Simulation summary

At the DFT-r2SCAN level, PuNi2Ge2 in I4/mmm shows a formation enthalpy of -0.58 eV/atom.
According to DFT-r2SCAN, Cu2GeTe2S in Cmc21 has a formation enthalpy of -0.16 eV/atom.
According to the bands' velocities (r2SCAN, with PBEsol's spin-orbit correction), Ti2TaGe2 in P4/mbm has a plasma energy ħω_p (r2SCAN) of 3.32 eV.
According to DFT-r2SCAN, Nd2CoN3 in Immm has an average volume per atom of 13.9 A^3/atom.
At the Ziman's formula (on r2SCAN's electron-phonon coupling, with PBEsol's spin-orbit correction) level, NaPtGe2As in I4mm (spin-orbit: if heavy) shows a relative increase in electron-phonon resistivity with temperature at 300 K in r²SCAN (spin-orbit correction included, if any) of 0.351 % per K.
At the Boltzmann equation in the hybrid HSE06 level, Ba3SbBO3 in P63/mmc (temperature: 300) shows a direction-averaged lattice thermal conductivity κ_lat at 300 K from the HSE06 phonon BTE of 1.60 W m⁻¹ K⁻¹, a κ_L along the lowest-κ direction at 300 K (HSE06, BTE) of 1.49 W m⁻¹ K⁻¹, a κ_L,max/κ_L,min at 300 K (HSE06, BTE) of 1.12, a HSE06-BTE average phonon linewidth normalized by frequency at 300 K of 3.98 % and an off-diagonal share of the lattice thermal conductivity at 300 K in an HSE06 BTE calculation of 8.33 %.
According to r2SCAN+rVV10, CoSbS in P213 has a magnetic moment per atom of 0.00 μ_B/atom.
According to HSE06+D3, CuIn2PSe2 in I-4m2 has a calculated VBM–CBM gap of 0.96 eV.
According to r2SCAN+rVV10, AgSn3Se4 in Cmmm has an average volume per atom of 24.7 A^3/atom.
According to DFT-r2SCAN, a (10-12) slab of W5N6 in P63/mcm has a surface formation energy of 2.80 J/m2.
According to DFT-r2SCAN, Sc4Pd3Cu in P4/mmm has a room-temperature resistivity of 16.2 micro-ohm cm.
According to r2SCAN+rVV10, AgZn2AlSe4 in I-4 has a formation enthalpy of -0.75 eV/atom.
According to DFT-r2SCAN, a (011) slab of LaMg3Ir in P21/m has a surface formation energy of 0.83 J/m2.
At the a thermal average over PBEsol's bands (fitted to HSE06's) level, ZrCuSiAs-type LaZnAsO shows an n-type conductivity effective mass from HSE06 bands of 0.253 m_e.
At the r2SCAN+rVV10 level, HgBiAs in Cm shows a magnetic moment per atom of 0.00 μ_B/atom.
At the r2SCAN+rVV10 level, Ti5NbC5 in Cm shows a magnetic moment per atom of 0.00 μ_B/atom.
According to DFT-HSE06, Sc4C3 in I-43d (remark: with a line 97% as strong at 336 cm⁻¹) has a HSE06 frequency of the strongest IR mode of 494 cm^-1.
At the DFT-r2SCAN level, stannite CuZn2GaSe4 in I-42m shows a r2SCAN phonon thermal conductivity in the a direction at 300 K from Boltzmann transport theory of 9.21 W m⁻¹ K⁻¹, a lattice thermal cond. κ_latt ∥ b (T = 300 K, r2SCAN, Boltzmann eq.) of 9.21 W m⁻¹ K⁻¹, a c-axis lattice thermal conductivity at 300 K from the Boltzmann transport equation with r2SCAN of 10.00 W m⁻¹ K⁻¹, a cutoff MFP giving half of the total lattice thermal conductivity at 300 K by the BTE with the r2SCAN meta-GGA of 147.3 nm, a lattice contribution to the thermal conductivity at 300 K (directional average, single isotope per element, r2SCAN + BTE) of 9.64 W m⁻¹ K⁻¹ and a 4ph scattering rate Γ_4ph normalised by the total rate for heat-carrying modes at 300 K (BTE with r2SCAN force constants) of 13.0 %.
Experiment gives Ca2Ga2SiO6(OH)2 (I-4) a volume of 11.89 Å³/atom (diffraction). According to DFT-r2SCAN, Ca2Ga2SiO6(OH)2 in I-42m has an average volume per atom of 11.9 A^3/atom.
At the r2SCAN+rVV10 level, a (20-1) slab of In2HfS3 in P21/m shows a surface formation energy of 0.26 J/m2.
At the DFT-r2SCAN level, AgInSnS4 in Imma shows a formation enthalpy of -0.56 eV/atom.
At the r2SCAN, from the optical spectrum level, Ti2SiC MAX phase shows a free-carrier plasma frequency ω_p of 4.75 eV.
According to Meep, on PBEsol, TiTaSe in P4/nmm (gap: HSE06, wavelength: 365, period: 100, width: 30, height: 150) has a wire-grid extinction ratio (ER) at λ = 365 nm of 32.3 dB and a wire-grid transmittance T at λ = 365 nm of 65 %.
At the DFT-r2SCAN level, the (20-21) surface of ZrMn6Sn6 in P6/mmm shows a surface formation energy of 1.01 J/m2.
At the r2SCAN+rVV10 level, Cu2TiTe3 in C2/m (wavelength: 500, thickness: 10) shows a solar absorptance of a flat surface of 58 %, a visible light transmittance of a film 10 nm thick of 31 %, a bandwidth of hyperbolic dispersion of 0.00 eV and a difference in reflectivity between polarization directions at a wavelength of 500 nm of 4 points.
At the DFT-HSE06 level, SrCa2(PO4)2 in R-3 shows a calculated VBM–CBM gap of 7.57 eV.
According to DFT-r2SCAN, LaO(O2) in Cmcm (remark: the magnetic order is undecided) has a magnetic moment per atom of 0.00 μ_B/atom.
At the DFT-r2SCAN level, Tm6MnSn2S14 in P3 shows a cutoff MFP giving half of the total lattice thermal conductivity at 300 K by the BTE with the r2SCAN meta-GGA of 18.7 nm and a 4ph scattering rate Γ_4ph normalised by the total rate for heat-carrying modes at 300 K (BTE with r2SCAN force constants) of 11.9 %.
At the DFT-r2SCAN level, a (001) slab of LiRhHfO4 in Imma (remark: may be polar) shows a surface formation energy of 1.43 J/m2.
According to linear response in r2SCAN, LiZr3In4 in P4/mmm has an electron-phonon mass enhancement parameter λ of 0.34.
At the r2SCAN+D4, with independent particles level, As8S3 in R-3m (gap: HSE06) shows a thickness needed to block 193 nm light to OD 3 of 50 nm, a film refractive index at 193 nm of 0.96 and an Im(ñ) of the film at 193 nm of 2.25.
At the DFT-HSE06 level, MgHg4Te5 in I-4m2 (remark: k-mesh untested) shows a lattice contribution to the a-axis thermal conductivity at 300 K (HSE06 + BTE) of 1.12 W m⁻¹ K⁻¹, a BTE-calculated LTC along the b axis at 300 K using HSE06 of 1.12 W m⁻¹ K⁻¹, a κ_L along c at 300 K (HSE06, phonon BTE) of 0.86 W m⁻¹ K⁻¹, a mean lattice contribution to the thermal conductivity at 300 K with all elements monoisotopic (Boltzmann equation, HSE06) of 1.04 W m⁻¹ K⁻¹ and a HSE06 BTE lattice thermal conductivity κ_L in the best-conducting direction at 300 K of 1.12 W m⁻¹ K⁻¹.